DFT results

Al₄HfBa [F4̄3m, No. 216], Ta_{Hf} defect, 1/4 substitution by WC => density of states N(E) averaged over approximately EF ± 0.4 eV 0.593 states/eV per atom
ScGe₂SbTe₅ [P3m1, No. 156], neutral Vac_{Te} defect (next to 3 Sb), 36-atom supercell, referenced to the pure elements by PET-OMAD-S (machine-learned potential) (remark: doubtful: it includes the strain energy of another functional's geometry) => defect formation energy 1.39 eV
AlIn₂ScN₄ [P4̄2m, No. 111], Hg_{Al} defect, 1/4 substitution by LDA => total spin magnetic moment of the cell 0.929 Bohr magnetons, maximum atom-resolved spin moment 0.152 Bohr magnetons
cinnabar mercury(II) telluride, (101̄0)-oriented surface, 6.9 Å slab by LDA => calculated smallest direct gap 0.891 eV [measured: bulk HgTe (zincblende, F-43m): band gap 0.0 eV (298 K, zero-gap, direct)]
ordered Hf₀.₂₅Ti₀.₇₅Si₂ [C222, No. 21] by PBE => crystallographic density Dx 5.140 g cm⁻³, mean distance to the closest neighbouring atom 2.557 Å, lattice constant a 8.372 Å, unit cell dimension b 8.663 Å, lattice parameter c 4.871 Å, average nearest-neighbor distance around Ti (CN = 10) 2.706 Å
Nb₄Ta₂AsP₅ [Cm, No. 8], neutral Vac_{P} defect (site 4 of 5), 36-atom supercell, referenced to the pure elements by SevenNet-l3i5 (machine-learned potential) => defect formation energy 3.31 eV
Sb4SSe3Te2 [Cm], sheet, 1 layer by LDA (remark: doubtful) => electron effective mass m* 0.11 m₀
hexagonal dipalladium silicide by PBEsol => density of states N(E) averaged over approximately EF ± 0.4 eV 0.216 states/eV per atom
stishovite (silicon(IV) oxide) [P4₂/mnm, No. 136], (001)-oriented surface, 8.0 Å slab by PBEsol => E_vac − E_VBM 6.77 eV [measured: SiO2 (amorphous): ionisation energy 9.4 eV]
NiCo₂Si₆ [P3̄m1, No. 164], In_{Si} defect (next to 1 Co and 3 Ni), doped with 16.7% indium by PBE => volume change per atom 10.60 %
MoTiS₂Se₂ [P6̄m2, No. 187], neutral Oᵢ defect, 24-atom supercell, referenced to the pure elements by MS2 (remark: doubtful: it includes the strain energy of another functional's geometry) => defect formation energy -1.64 eV
ordered Ga₀.₂₅Al₀.₇₅As [Cc, No. 9] by PBEsol => lattice constant a 13.91 Å, unit cell dimension b 8.029 Å, lattice parameter c 6.953 Å, crystallographic density Dx 4.087 g cm⁻³, mean distance to the closest neighbouring atom 2.457 Å, β (conventional cell) 109.5 degrees
Ni2Si [Pnma], (100) surface, 4.9 Å film by PET-OMat-S (machine-learned potential) => E_surf 1.82 J m-2
NbTaLi₂O₆ [Amm2, No. 38], (010)-oriented surface, 13.1 Å slab by MACE-MPA-0 (machine-learned potential) => E_surf 0.29 J m-2
Au [Fm-3m], (111) surface, 7.1 Å film by r2SCAN => density of states N(E) averaged over approximately EF ± 0.2 eV 0.294 states/eV per atom
GaAlInSc₂N₅ [Imm2, No. 44] by LDA => formation energy -1.46 eV per atom
AlGa₂InP₂N₂ [Pm, No. 6] by HSE06@PBE => calculated VBM–CBM gap 0.96 eV
fcc platinum, (001)-oriented surface, 4.0 Å slab by PBE => density of states N(E) averaged over approximately EF ± 0.2 eV 1.942 states/eV per atom
wurtzite indium monoantimonide, (112̄0)-oriented surface, 4.6 Å slab by PBEsol => E_surf 0.36 J m-2
ordered CaI₁.₂₅Br₀.₇₅ [Cm, No. 8] by revPBE (remark: doubtful: it includes the strain energy of another functional's geometry) => mixing energy relative to CaBr₂ and CaI₂ in the Pnnm structure 6.929 meV atom⁻¹
Mo2SSeTe2 [P3m1], neutral S vacancy, 24-atom cell, from the pure elements by PBE+D3(BJ) => defect formation energy 3.80 eV
ordered W₀.₅Mo₀.₅N [P3m1, No. 156], (112̄0)-oriented surface, 7.3 Å slab by PBEsol => density of states N(E) averaged over approximately EF ± 0.2 eV 0.467 states/eV per atom
MnTi₂Ca₂O₈ [C2/m, No. 12], (110)-oriented surface, 15.6 Å slab by PBEsol => E_vac − E_VBM 5.38 eV
hcp indium metal, vanadium substitutional, 1/36 substitution by r2SCAN => density of states N(E) averaged over approximately EF ± 0.4 eV 0.506 states/eV per atom, spin polarization P close to the Fermi level 7.46 %, total spin magnetic moment of the cell 3.623 Bohr magnetons, maximum atom-resolved spin moment 3.179 Bohr magnetons
9R-zinc monosulfide [R3m, No. 160], (112̄0)-oriented surface, 5.6 Å slab by LDA => E_surf 0.66 J m-2
Mg5ZnS2Se3Te [Pm] by MACE-MPA-0 (machine-learned potential) => volume per atom 26.4 Å^3/atom
YCoO₃ (yttrium orthocobaltite) [R3̄c, No. 167], (112̄0)-oriented surface, 8.0 Å slab by PBEsol => E_vac − E_VBM 5.20 eV
Ir₂BaP₂ [I4/mmm, No. 139], Rb_{Ba} defect, 1/5 substitution by PBEsol => density of states N(E) averaged over approximately EF ± 0.4 eV 0.429 states/eV per atom
ordered Ga₀.₅Al₀.₅N [P3m1, No. 156], (112̄0)-oriented surface, 9.4 Å slab by LDA => E_vac − E_VBM 6.06 eV
NaSbTe₂ [R3̄m, No. 166], neutral Cuᵢ defect, 28-atom simulation cell by revPBE => calculated largest spacing between adjacent energy levels near the Fermi level 0.670 eV, calculated energy of the lowest unoccupied state relative to the highest occupied state 0.000 eV [measured: undoped NaSbTe2 (alloy, Fm-3m): band gap 0.47 eV]
SnGe₂SSe₂ [P3m1, No. 156], (112̄0)-oriented surface, 4.0 Å slab by PBEsol => calculated VBM–CBM gap 1.06 eV
CuCo [P6̄m2, No. 187] by PBEsol => magnetic moment per atom 0.82 μ_B/atom